With DFT (r2SCAN), we obtain for FeMgLiO$_3$ (No. 5) an a of 5.038 Å, a lattice constant b of 8.942 Å and a lattice constant c of 2.961 Å. Experimentally, ZnCu2GeS4 (I-4) has a = 5.342, c = 10.51 Å (X-ray diffraction). With hybrid DFT (HSE06), we obtain for kesterite ZnCu$_2$GeS$_4$ (No. 82) an a of 5.356 Å and a lattice constant c of 10.56 Å. Calculations on ordered Mg$_{0.5}$Cd$_{0.5}$Te (No. 31) with DFT (r2SCAN) yield an a of 4.609 Å, a lattice constant b of 7.957 Å and a lattice constant c of 7.534 Å. With DFT-PBEsol, we obtain for substitutional Zn on the Ga site in GaFeRuMn (No. 160) (substituted fraction x = 1/8) an a of 4.086 Å, a lattice constant c of 9.986 Å, an average distance from the dopant site to its 8 nearest neighbors of 2.508 Å and a relative variation of the volume per atom of -0.147 %. Calculations on Al$_3$NP$_2$ (No. 44) with DFT (r2SCAN) yield an a of 3.595 Å, a lattice constant b of 10.92 Å and a lattice constant c of 5.047 Å. With DFT (r2SCAN), we obtain for IrZrY (No. 157) an a of 7.042 Å and a lattice constant c of 4.652 Å. With DFT (r2SCAN), we obtain for substitutional In on the Bi site in BiGa$_3$ (No. 99) (substituted fraction x = 1/8) an a of 3.911 Å, a lattice constant c of 5.950 Å, an average distance from the dopant site to its 8 nearest neighbors of 3.051 Å and a relative variation of the volume per atom of 0.711 %. Calculations on substitutional Pd on the vanadium site in spinel VMg$_2$O$_4$ (substituted fraction x = 1/4) with DFT-PBEsol yield an a of 8.422 Å, an average distance from the dopant site to its 4 nearest neighbors of 2.080 Å and a relative variation of the volume per atom of 3.425 %. With DFT (r2SCAN), we obtain for substitutional Zr on the La site (6-fold site) in Al$_2$La$_3$ (No. 127) (substituted fraction x = 1/18) an a of 8.097 Å, a lattice constant c of 4.659 Å, an average distance from the dopant site to its 6 nearest neighbors of 3.073 Å and a relative variation of the volume per atom of -3.285 %. With DFT (r2SCAN), we obtain for substitutional Ag on the Ti site in TiO$_2$-II (No. 60) (12.5% Ag substitution) an a of 4.562 Å, a lattice constant b of 5.565 Å, a lattice constant c of 4.929 Å, an average distance from the dopant site to its 6 nearest neighbors of 2.065 Å and a relative variation of the volume per atom of 2.031 %. Calculations on substitutional Nb on the Cu site in Cu$_2$Ti$_4$O (No. 227) (substituted fraction x = 1/8) with DFT (r2SCAN) yield an a of 11.46 Å, an average distance from the dopant site to its 12 nearest neighbors of 2.744 Å and a relative variation of the volume per atom of 1.909 %. With DFT-PBEsol, we obtain for substitutional Mo on the Al site in B20 AlPd (substituted fraction x = 1/16) an a of 4.864 Å, an average distance from the dopant site to its 7 nearest neighbors of 2.651 Å and a relative variation of the volume per atom of 0.842 %. Calculations on Sn2Ge3SSe4 (Cm) with DFT-PBEsol yield an a of 6.914 Å, a lattice constant b of 4.003 Å and a lattice constant c of 16.82 Å. Calculations on substitutional Mn on the Sc site in GaNiCoSc (No. 216) (substituted fraction x = 1/8) with DFT (r2SCAN) yield an a of 5.962 Å, an average distance from the dopant site to its 8 nearest neighbors of 2.489 Å and a relative variation of the volume per atom of -1.622 %. With hybrid DFT (HSE06), we obtain for SrHOI (No. 186) an a of 4.275 Å, a lattice constant c of 11.58 Å, a density ρ of 4.195 g/cm^3, a mean distance to the closest neighbouring atom of 1.899 Å and a minimum nearest-neighbour distance of 0.966 Å. Calculations on substitutional O on the N site (3-fold site) in Zr$_3$N$_4$ (No. 166) (substituted fraction x = 1/28) with DFT (r2SCAN) yield an a of 3.434 Å, a lattice constant c of 25.39 Å, an average distance from the dopant site to its 3 nearest neighbors of 2.396 Å and a relative variation of the volume per atom of 0.183 %.